{"formula": "orthorhombic MoGa₂PtO₆", "sg": "Cmmm, orthorhombic", "xc": "DFT-r2SCAN", "volume [Å³/atom]": 10}
{"formula": "BaLaMnO4", "sg": "I4mm", "xc": "r2SCAN+U+rVV10", "volume [Å³/atom]": 14}
{"formula": "tetragonal PtPbF₄", "sg": "I4/mcm, tetragonal", "xc": "DFT-r2SCAN", "bulk modulus [GPa]": 76}
{"formula": "monoclinic PtSiS", "sg": "P2₁, monoclinic", "xc": "r2SCANh", "formation energy [eV/atom]": -0.8}
{"formula": "Hg3(AsO4)Br", "sg": "P213", "xc": "DFT-r2SCAN", "formation energy [eV/atom]": -0.8}
{"formula": "monoclinic VFe₄O₈", "sg": "C2/m, monoclinic", "xc": "r2SCAN+U", "volume [Å³/atom]": 11}
{"formula": "wurtzite copper(I) iodide", "sg": "P6₃mc, hexagonal", "xc": "r2SCAN+D3", "magnetic moment [μB/atom]": 0.0}
{"formula": "TiSn2O4", "sg": "P42/mbc", "xc": "DD-r2SCANH with spin-orbit coupling", "excess of the least direct gap over the band gap by DD-r2SCANH [eV]": 0.03}
{"formula": "tetragonal Cu₂MnSnSe₄ (copper manganese tin selenide)", "sg": "I-4, tetragonal", "xc": "DFT-r2SCAN", "bulk modulus [GPa]": 60}
{"formula": "monoclinic OsSc₄Cl₄", "sg": "C2/c, monoclinic", "xc": "DFT-r2SCAN", "spin polarisation of a current along its best direction [%]": 0.0, "largest altermagnetic splitting [eV]": 0.00, "mean altermagnetic splitting [eV]": 0.000}
{"formula": "orthorhombic TiNaRbO₃", "sg": "Cmcm, orthorhombic", "xc": "DFT-HSE06", "calculated least direct gap [eV]": 5.40}
{"formula": "orthorhombic Au₃Lu", "sg": "Pmmn, orthorhombic", "xc": "DFT-r2SCAN", "volume [Å³/atom]": 19}
{"formula": "orthorhombic Sn₄Pd", "sg": "Ccce, orthorhombic", "xc": "DFT-PBE", "volume [Å³/atom]": 25, "expt.": "volume 23.55 Å³/atom (diffraction)"}
{"formula": "monoclinic CrFeAgF₇", "sg": "Cc, monoclinic", "xc": "r2SCAN+U", "magnetic moment [μB/atom]": 0.0}
{"formula": "Na3BiSnO5", "sg": "C2/m", "xc": "DFT-r2SCAN", "formation energy [eV/atom]": -1.7}
{"formula": "LiBiF6", "sg": "R-3", "xc": "r2SCAN+rVV10", "density [g/cm³]": 5.45, "energy above competing phases [meV/atom]": -107, "cohesive energy [eV/atom]": 3.58}
{"formula": "monoclinic SbTe₅SI₃", "sg": "P2₁/m, monoclinic", "xc": "r2SCAN+D4", "volume [Å³/atom]": 37}
{"formula": "tetragonal Sr₃GeO₅", "sg": "I4cm, tetragonal", "xc": "DFT-r2SCAN", "calculated band gap [eV]": 3.5}
{"formula": "rhombohedral NbInO₃", "sg": "R3, rhombohedral", "xc": "DFT-r2SCAN", "formation energy [eV/atom]": -2.3}
{"formula": "H", "sg": "P63/mmc", "xc": "DFT-HSE06", "calculated band gap [eV]": 10.2, "expt.": "H2 (solid, P63/mmc): band gap 15.0 eV (solid molecular hydrogen)"}
{"formula": "tetragonal PbZr₂", "sg": "I4/mmm, tetragonal", "xc": "DFT-r2SCAN", "formation energy [eV/atom]": -0.3}
{"formula": "Cs3NaSn4", "sg": "Cmcm", "xc": "DFT-PBE", "volume [Å³/atom]": 50}
{"formula": "rhombohedral RuK₂SbO₆", "sg": "R-3, rhombohedral", "xc": "DFT-r2SCAN", "cohesive energy [eV/atom]": 4.30}
{"formula": "cubic ReTaSb", "sg": "F-43m, cubic", "xc": "DFT-PBE", "magnetic moment [μB/atom]": 0.0}